{"formula": "CsCl-type RuAl", "xc": "r2SCAN+rVV10", "cell volume per atom [Å³ per atom]": 13.2, "experimental value": "volume = 13.39 Å³/atom (diffraction)"}
{"formula": "ZrNiSn half-Heusler", "xc": "DFT-HSE06", "elastic constant C33 [GPa]": 259, "elastic constant C44 [GPa]": 76.4, "elastic constant C66 [GPa]": 76.4}
{"formula": "KAg2SbS4", "sg": "#121", "case": "based on the r²SCAN-rVV10 crystal structure", "xc": "HISS", "calculated bandgap energy [eV]": 1.79}
{"formula": "B4 ZnO", "xc": "r2SCAN0", "optical permittivity ε_opt": 3.53, "experimental value": "electronic permittivity = 3.75 (wurtzite)"}
{"formula": "CsGeB3O7", "sg": "#33", "xc": "DFT-HSE06", "cell volume per atom [Å³ per atom]": 14.2, "experimental value": "volume = 13.69 Å³/atom (293 K, diffraction)"}
{"formula": "1T-VSe2", "xc": "HSE06+D3", "remark": "in the listed cell's axes, as a mean over any domains of the calculated C2/m structure", "elastic constant C11 [GPa]": 137, "elastic constant C12 [GPa]": 40.5, "elastic constant C13 [GPa]": 27.9, "elastic constant C33 [GPa]": 53.2, "elastic constant C44 [GPa]": 32.9, "elastic constant C66 [GPa]": 48.4}
{"formula": "Fe2MnGa", "sg": "#225", "xc": "DFT-HSE06", "remark": "in its own antiferromagnetic order", "net spin moment [μB per atom]": 0.00}
{"formula": "L21 Co2MnSn", "xc": "AM05", "net spin moment [μB per atom]": 1.25, "experimental value": "saturation moment per atom = 1.27 μB"}
{"formula": "orthorhombic OsB2", "sg": "Pmmn", "xc": "HSE06+D3", "polycrystalline shear modulus G [GPa]": 202, "E (polycrystalline average) [GPa]": 510, "Poisson's ratio (polycrystalline average)": 0.263, "elastic constant C11 [GPa]": 646, "elastic constant C12 [GPa]": 196, "elastic constant C13 [GPa]": 134, "experimental value": "Young's modulus = 410 GPa"}
{"formula": "MgAl2O4 spinel", "sg": "#227", "case": "geometry optimized with r2SCAN", "xc": "G₀W₀@PBE", "calculated bandgap energy [eV]": 8.32}
{"formula": "Zn3P2S8", "sg": "P-4n2", "xc": "B3LYP", "E_f [eV per atom]": -0.56}
{"formula": "bcc W", "xc": "revPBE", "longitudinal elastic wave velocity [km s⁻¹]": 5.14, "transverse sound velocity [km s⁻¹]": 2.81, "Debye temperature [K]": 368, "experimental value": "longitudinal speed of sound = 5.22 km/s (polycrystal, 295 K), transverse speed of sound = 2840 m/s (bcc), Debye temperature = 400 K (bcc)"}
{"formula": "SrMgSnSe4", "sg": "Fdd2", "xc": "r2SCAN+D3", "calculated bandgap energy [eV]": 2.45, "experimental value": "SrMgSnSe4 (orthorhombic): band gap = 1.8 eV"}
{"formula": "α-Cd3P2", "sg": "#137", "xc": "HSEsol", "E_f [eV per atom]": -0.10, "experimental value": "formation enthalpy = -120 kJ/mol (298 K, thermochemical tables)"}
{"formula": "α-Cd3As2", "sg": "#142", "xc": "r2SCAN+D4", "E_f [eV per atom]": -0.17, "experimental value": "formation enthalpy = -41.84 kJ/mol (tetragonal, 298 K)"}
{"formula": "CoGa2O4", "sg": "#74", "xc": "HSE06+D3", "remark": "of the electrons alone, at long wavelengths", "RI": 1.97, "birefringence Δn": 0.0194, "experimental value": "CoGa2O4 (spinel, Fd-3m): refractive index = 2.212 (single crystal, at 300 nm, ellipsometry)"}